Ba2NH (R-3m): theory against experiment

Lattice constant a
- calculated, DFT-PBEsol: 3.967 Å
- expt.: 4.026 Å (293 K, diffraction)

Volume
- calculated, DFT-PBEsol: 23.22 Å³/atom
- calculated, r2SCANh: 23.99 Å³/atom
- calculated, DFT-HSE06: 23.96 Å³/atom
- calculated, vdW-DF2: 25.89 Å³/atom
- calculated, PET-OMat-S (machine-learned potential): 24.73 Å³/atom
- calculated, RPBE: 25.56 Å³/atom
- calculated, DFT (LDA): 22.24 Å³/atom
- calculated, PET-OMAD-S (machine-learned potential): 23.18 Å³/atom
- calculated, DFT-PBE: 24.19 Å³/atom
- calculated, DFT-r2SCAN: 24.01 Å³/atom
- calculated, r2SCAN+rVV10: 23.53 Å³/atom
- expt.: 23.97 Å³/atom (293 K, diffraction)

Lattice constant c
- calculated, DFT-PBEsol: 20.44 Å
- expt.: 20.493 Å (293 K, diffraction)